We ran DFT (LDA) on ordered BeSe0.5S0.5 [Imma] and found that its computed band gap is 2.70 eV.
We ran r2SCAN+rVV10 on Hg2MnZnS2Se2 [P1] and found that its hole mass (harmonic mean over directions) is 0.330 m_e and its largest spin moment on one atom is 4.353 μB.
When TlCu2InCl6 [R-3] (under an applied pressure of 2 GPa) is calculated with vdW-DF-cx (remark: doubtful: it relaxed to a cell whose proportions differ from the given one's by over 8%; without LO-TO splitting), the highest zone-center phonon frequency is 288 cm-1.
When Au2CrO2 [P-3m1] (-0.5% biaxial strain parallel to (0001)) is calculated with hybrid DFT (HSE06), the computed band gap is 0.00 eV.
When Heusler Co2FeIn is calculated with DFT (r2SCAN), the computed band gap is 0.00 eV.
We ran DFT-PBEsol on strontium hafnium oxide [R-3c] and found that its computed band gap is 4.09 eV. Experiment gives SrHfO3 (cubic perovskite, Pm-3m) a band gap of 6.1 eV.
We ran DD-r2SCANH on CsCaCO3F [P-6m2] (at the lattice parameters of CsPbCO3F) and found that its computed smallest direct gap is 8.270 eV.
When Ba2HfOS3 [Immm] is calculated with MS-PBEl, the mean electron effective mass is 0.63 m_e.
We ran vdW-DF3-opt2 on magnesium telluride [R-3m] and found that its computed band gap is 2.07 eV. As measured, MgTe (zincblende, F-43m) has a band gap of 3.4 eV (direct, low temperature).
When GePb2Te3 [P-3m1] (under an applied pressure of 6 GPa) is calculated with optB88-vdW, the volume is 29.2 Å³/atom.
We ran rVV10 on ordered HgTeSe1.5S0.5 [Cm] (+1.5% biaxial strain parallel to (001)) and found that its volume is 28.7 Å³/atom.
When AgNCO [P21/m] (-3% uniaxial strain along [100]) is calculated with HSE06+D3 (remark: without LO-TO splitting), the highest zone-center phonon frequency is 2308 cm-1. In the lab, unstrained AgNCO (P21/m) shows a highest zone-centre phonon of 2152 cm⁻¹ (powder, FT-IR absorption).
We ran DFT-PBEsol on Ta2HfC2Si [I4mm] (at the lattice parameters of Ta2NbC2Si) (remark: without LO-TO splitting) and found that its highest zone-center phonon frequency is 673 cm-1.
We ran hybrid DFT (HSE06) on Ta3Tl [P4/mmm] (under an applied pressure of 3 GPa) and found that its density of states within about 0.2 eV of the Fermi level is 0.378 states/eV per atom and its mean Fermi velocity is 4.333 10⁵ m/s.
We ran OFR2 on rock-salt ZrN [Fm-3m] (+0.8% biaxial strain in the (110) plane) and found that its volume is 12.1 Å³/atom. Measurements on unstrained ZrN (Fm-3m) find a volume of 11.99 Å³/atom (diffraction).
We ran PET-OMat-S (machine-learned potential) on LaCoO3 [Imma] (on the lattice of LaAlO3) and found that its lowest optical phonon at the zone centre (negative if imaginary) is 74.37 cm⁻¹.
When ordered MgTe0.75Se0.25 [P-43m] is calculated with DFT (r2SCAN), the shear modulus (Hill average) is 14.71 GPa, the Young's modulus (Hill average) is 39.37 GPa, the highest zone-centre vibration of the computed cell is 293.5 cm⁻¹, the energy of mixing from MgTe and MgSe in the F-43m structure is 14.54 meV/atom, the Poisson's ratio (Hill average) is 0.338 and the longitudinal speed of sound in a polycrystal is 4.054 km/s.
We ran HISS on FeMn4 [I4/m] (on the lattice of FeNi4) (remark: doubtful: it relaxed to a cell whose proportions differ from the given one's by over 8%) and found that its density of states within about 0.2 eV of the Fermi level is 0.400 states/eV per atom, its spin polarisation near the Fermi level is -47.83 % and its largest spin moment on one atom is 3.859 μB.
We ran DFT (r2SCAN) on CaZrCu2 [P4/mmm] (on the lattice of CaZrIr2) and found that its mean distance to the nearest neighbour is 2.829 Å and its mean distance from the Cu site to its 13 nearest neighbours is 3.024 Å.
When Sr2PdCu [R3m] is calculated with SCAN+rVV10, the volume is 31.5 Å³/atom.
When KYS2 [P-3m1] (on the lattice of KBiS2) is calculated with DFT (r2SCAN), the median energy of the optical transitions is 6.503 eV.
When ordered Hg0.5Zn0.5S [Pna21] is calculated with DFT-PBEsol, the lowest optical phonon at the zone centre (negative if imaginary) is 31.11 cm⁻¹.
When ordered Cs1.5Rb0.5AuAs0.5P0.5 [Pm] is calculated with hybrid DFT (HSE06), the computed smallest direct gap is 1.495 eV.
We ran PET-OMAD-S (machine-learned potential) on Pt2Si [I4/mmm] (-2.4% biaxial strain in the (100) plane) and found that its volume is 15.0 Å³/atom. When unstrained Pt2Si (I4/mmm) is measured, the volume is 15.49 Å³/atom (diffraction).